Computed values

| Compound | Symmetry | System | measured | Method | Remark | Result |
|---|---|---|---|---|---|---|
| Ba2 Ce1 O6 Ru1 | Fm-3m, No. 225 | - | - | SevenNet-0 (machine-learned potential) | without LO-TO splitting | highest optical phonon frequency at Γ 682 1/cm |
| BiSbSe3 | C2 | - | - | DFT (r2SCAN) | - | calculated band gap Eg 1.0 eV |
| MoCo2 | P63/mmc | on the lattice of TaCo2 | - | DFT (r2SCAN) | - | magnetic moment per atom 1.2 μB/atom |
| Co3 Ni1 Si8 | Cmmm, No. 65 | -1% uniaxial strain along [010] | - | DFT (r2SCAN) | - | N(E) within ~0.4 eV of EF 0.241 states/eV per atom; strain energy Es 0.648 meV per atom; uniaxial normal stress (compression negative) -1.552 GPa |
| Ge2SiN4 | Cc | at 4 GPa | - | PET-MAD-S 1.6 (machine-learned potential) | - | V/N 10 A^3/atom |
| Au1 In1 Se8 V4 | F-43m, No. 216 | - | - | MACE-MPA-0 (machine-learned potential) | - | lowest ω_opt(Γ) (< 0 if imaginary) 37.47 1/cm |
| fcc scandium | - | - | volume 23.41 Å³/atom (diffraction) | AM05 | - | V/N 24 A^3/atom |
| α-molybdenum(IV) telluride | - | +0.75% biaxial strain in the (0001) plane | unstrained MoTe2 (P63/mmc): smallest direct gap 1.03 eV (room-temperature photoluminescence) | HSE06@PBE | - | calculated Eg (direct) 1.410 eV |
| O6 Si2 Ti1 | C222, No. 21 | on the lattice of GeSi2O6 | - | DFT (LDA) | - | average nearest-neighbor distance 1.618 Å; average nearest-neighbor distance at the 4-coordinate Ti site 1.764 Å |
| Al3 As4 Ga5 P4 | Cm, No. 8 | - | - | DFT (PBEsol) | - | longitudinal wave speed cL in a polycrystal 5.793 km s⁻¹; vt (polycrystal) 3.321 km s⁻¹; Debye temperature derived from elastic moduli 395.3 K |
| Ge11 Si5 | P3m1, No. 156 | - | - | DFT (r2SCAN) | - | mass per unit volume 4.467 g/cc; average nearest-neighbor distance 2.413 Å; a-axis length 3.937 Å; unit cell dimension c 26.02 Å; average nearest-neighbor distance at the 4-coordinate Si site 2.410 Å |
| titanium monosilicide | Cmmm, No. 65 | +2% biaxial strain in the (001) plane, other dimensions held | - | WC | - | N(E) within ~0.2 eV of EF 0.602 states/eV per atom |